First-principles data

formula	symmetry	system	method	result	observed
NbMo3C2N2	P3m1	+2.4% biaxial strain in the (0001) plane	r2SCAN	lattice constant a 2.974 Å; lattice constant c 11.30 Å; density 8.304 g/cm³; mean distance to the nearest neighbour 2.193 Å; shortest distance from Mo to its first shell of neighbours 2.164 Å; longest distance from Mo to its first shell of neighbours 2.273 Å	-
orthorhombic AuIn	Cmmm, No. 65	at 4.5 GPa	PBE	lattice constant a 5.258 Å; lattice constant b 5.257 Å; lattice constant c 2.920 Å; density 12.83 g/cm³; mean distance to the nearest neighbour 2.920 Å; shortest distance from Au to its first shell of neighbours 2.920 Å	-
PbCdSSe	Pmm2	-	r2SCAN	lattice constant a 4.342 Å; lattice constant b 4.560 Å; lattice constant c 6.487 Å; density 5.568 g/cm³; mean distance to the nearest neighbour 2.669 Å	-
trigonal WMoSe4	P-3m1, No. 164	at 3 GPa	rev-vdW-DF2	lattice constant a 3.271 Å; lattice constant c 25.19 Å; density 8.477 g/cm³; mean distance to the nearest neighbour 2.531 Å; shortest distance from Mo to its first shell of neighbours 2.528 Å; longest distance from Mo to its first shell of neighbours 2.528 Å	-
monoclinic Sn3GeO8	C2/m, No. 12	-	PBEsol	lattice constant a 9.313 Å; lattice constant b 6.278 Å; lattice constant c 4.710 Å; density 6.714 g/cm³; mean distance to the nearest neighbour 1.968 Å; β of the conventional cell 90.22 °	-
tetragonal MnSe	I-4m2, No. 119	biaxially strained by -2.4% in the (110) plane	PBE	lattice constant a 4.161 Å; lattice constant c 5.576 Å; density 4.613 g/cm³; mean distance to the nearest neighbour 2.504 Å; shortest distance from Se to its first shell of neighbours 2.504 Å; longest distance from Se to its first shell of neighbours 2.504 Å	unstrained MnSe (Fm-3m): density 5.55 g/cm³ (288 K)
C	-	2D sheet	PBEsol	lattice constant a 2.458 Å; mean distance to the nearest neighbour 1.419 Å; height between the outermost atoms 0.000 Å	-
VMnB4	Pmmm	-2.4% biaxial strain in the (100) plane	PBE	lattice constant a 3.028 Å; lattice constant b 2.932 Å; lattice constant c 5.035 Å; density 5.538 g/cm³; mean distance to the nearest neighbour 1.869 Å; shortest distance from Mn to its first shell of neighbours 2.216 Å	-
TiSSe	-	sheet	PBEsol	lattice constant a 3.360 Å; mean distance to the nearest neighbour 2.461 Å; height between the outermost atoms 3.113 Å	-
beta-ReCl4	-	ε_[001] = +1%, uniaxial	PBE+D3(BJ)	lattice constant a 6.097 Å; lattice constant b 6.514 Å; lattice constant c 12.25 Å; density 4.507 g/cm³; mean distance to the nearest neighbour 2.339 Å; shortest distance from Cl to its first shell of neighbours 2.276 Å	ReCl4 (P2/c): a = 6.362, b = 6.273, c = 12.165 Å (X-ray diffraction, on the paper's own axes)
InGaSb2	P3m1	-	PBEsol	lattice constant a 4.444 Å; lattice constant c 7.337 Å; density 5.665 g/cm³; mean distance to the nearest neighbour 2.694 Å; shortest distance from Ga to its first shell of neighbours 2.655 Å; longest distance from Ga to its first shell of neighbours 2.696 Å	-
tetragonal AgGaS2	-	-	PBEsol	lattice constant a 5.668 Å; lattice constant c 10.57 Å; density 4.727 g/cm³; mean distance to the nearest neighbour 2.356 Å	a = 5.755 Å, density 4.702 g/cm³ (298 K)
monoclinic Mg2MnSe3	C2/m, No. 12	biaxially strained by -1% in the (100) plane	PBEsol	lattice constant a 6.589 Å; lattice constant b 11.36 Å; lattice constant c 3.854 Å; density 4.831 g/cm³; mean distance to the nearest neighbour 2.674 Å; shortest distance from Mn to its first shell of neighbours 2.673 Å	-
Nb2CAs MAX phase	-	biaxially strained by -1.2% in the (0001) plane	r2SCAN	lattice constant a 3.305 Å; lattice constant c 12.00 Å; density 7.983 g/cm³; mean distance to the nearest neighbour 2.332 Å; shortest distance from As to its first shell of neighbours 2.669 Å; longest distance from As to its first shell of neighbours 2.669 Å	unstrained Nb2CAs (MAX phase, P63/mmc): a = 3.31, c = 11.9 Å; unstrained Nb2CAs (P63/mmc): density 8.025 g/cm³ (theoretical density from lattice parameters)
HfZrN2	P4/mmm	-	PBEsol	lattice constant a 3.199 Å; lattice constant c 4.520 Å; density 10.69 g/cm³; mean distance to the nearest neighbour 2.260 Å; shortest distance from N to its first shell of neighbours 2.260 Å; longest distance from N to its first shell of neighbours 2.262 Å	-
ZrCr2Pd9	I4/mmm	-	PBE	lattice constant a 3.968 Å; lattice constant c 23.63 Å	-
monoclinic HfGe2Si3N8	C2, No. 5	biaxially strained by -1% in the (001) plane	r2SCAN	lattice constant a 9.455 Å; lattice constant b 6.570 Å; lattice constant c 6.511 Å; density 5.747 g/cm³; mean distance to the nearest neighbour 1.759 Å; shortest distance from Si to its first shell of neighbours 1.696 Å	-
tetragonal Ga6InAlN8	P-42m, No. 111	biaxially strained by +1% in the (001) plane	PBEsol	lattice constant a 4.590 Å; lattice constant c 8.968 Å; density 5.909 g/cm³; mean distance to the nearest neighbour 1.949 Å; shortest distance from N to its first shell of neighbours 1.900 Å; longest distance from N to its first shell of neighbours 2.122 Å	-
trigonal In2NP	P3m1, No. 156	-	r2SCAN	lattice constant a 3.840 Å; lattice constant c 6.381 Å; density 5.596 g/cm³; mean distance to the nearest neighbour 2.274 Å	-
orthorhombic TlNiO3	Pnma, No. 62	-	PBE+U	lattice constant a 5.458 Å; lattice constant b 7.788 Å; lattice constant c 5.311 Å	-
SnGeSeTe	R3m	-	PBE	lattice constant a 4.249 Å; lattice constant c 21.74 Å; density 5.831 g/cm³; mean distance to the nearest neighbour 2.870 Å; shortest distance from Te to its first shell of neighbours 2.873 Å; longest distance from Te to its first shell of neighbours 2.873 Å	-
orthorhombic TiPdSi2	Pmc2_1, No. 26	-	PBEsol	lattice constant a 3.729 Å; lattice constant b 4.757 Å; lattice constant c 6.524 Å; density 6.040 g/cm³; mean distance to the nearest neighbour 2.440 Å; shortest distance from Ti to its first shell of neighbours 2.446 Å	-
orthorhombic Zn3PAs	Cmme, No. 67	-	r2SCAN	lattice constant a 8.003 Å; lattice constant b 8.226 Å; lattice constant c 5.776 Å; density 5.276 g/cm³; mean distance to the nearest neighbour 2.462 Å; shortest distance from P to its first shell of neighbours 2.438 Å	-
EuTiO3	Pm-3m	at 12 GPa	PBEsol	lattice constant a 3.808 Å; density 7.451 g/cm³; mean distance to the nearest neighbour 2.062 Å; shortest distance from Eu to its first shell of neighbours 2.693 Å; longest distance from Eu to its first shell of neighbours 2.693 Å; change in volume -5.351 %	EuTiO3 (cubic perovskite, Pm-3m) at ambient pressure: a = 3.904 Å; EuTiO3 (perovskite type, Pm-3m) at ambient pressure: density 6.952 g/cm³ (X-ray cell volume)
CdTeMoO6	P-421m	-4.5% biaxial strain in the (001) plane	rev-vdW-DF2	lattice constant a 5.062 Å; lattice constant c 9.387 Å; density 5.964 g/cm³; mean distance to the nearest neighbour 1.874 Å; shortest distance from Mo to its first shell of neighbours 1.733 Å; longest distance from Mo to its first shell of neighbours 1.840 Å	unstrained CdTeMoO6 (tetragonal, P-421m): a = 5.284 Å, density 5.59 g/cm³ (directly measured density)
orthorhombic TbFe6Sn6	Cmcm, No. 63	-	PBE	lattice constant a 8.981 Å; lattice constant b 18.74 Å; lattice constant c 5.425 Å	a = 8.92, b = 18.62, c = 5.39 Å (diffraction, on the paper's own axes)
orthorhombic tridymite (SiO2)	C222_1, No. 20	ε_[001] = -2%, uniaxial	PBE	lattice constant a 5.012 Å; lattice constant b 8.957 Å; lattice constant c 8.229 Å; density 2.161 g/cm³; mean distance to the nearest neighbour 1.618 Å; shortest distance from Si to its first shell of neighbours 1.611 Å	SiO2 (C2221): a = 5.034, b = 8.755, c = 8.212 Å (diffraction, on the paper's own axes); unstrained SiO2 (α-tridymite, C2221): density 2.26 g/cm³
RbKBi2O4	C2	-	PBE	lattice constant a 8.085 Å; lattice constant b 8.554 Å; lattice constant c 6.090 Å; density 5.815 g/cm³; mean distance to the nearest neighbour 2.287 Å; β of the conventional cell 124.7 °	-
ScGaAl2P4	P4/mmm	-	r2SCAN	lattice constant a 3.642 Å; lattice constant c 10.28 Å; density 3.564 g/cm³; mean distance to the nearest neighbour 2.524 Å; shortest distance from Sc to its first shell of neighbours 2.575 Å; longest distance from Sc to its first shell of neighbours 2.662 Å	-
orthorhombic Cu2NiSn	Amm2, No. 38	-	PBEsol	lattice constant a 4.252 Å; lattice constant b 5.430 Å; lattice constant c 9.213 Å; density 9.507 g/cm³; mean distance to the nearest neighbour 2.564 Å; shortest distance from Cu to its first shell of neighbours 2.509 Å	-
orthorhombic HfTiSi4	Amm2, No. 38	-	PBEsol	lattice constant a 3.598 Å; lattice constant b 3.585 Å; lattice constant c 13.88 Å; density 6.283 g/cm³; mean distance to the nearest neighbour 2.521 Å; shortest distance from Ti to its first shell of neighbours 2.593 Å	-
orthorhombic In2GaAs3	Imm2, No. 44	-	LDA	lattice constant a 4.163 Å; lattice constant b 12.50 Å; lattice constant c 5.902 Å; density 5.668 g/cm³; mean distance to the nearest neighbour 2.493 Å	-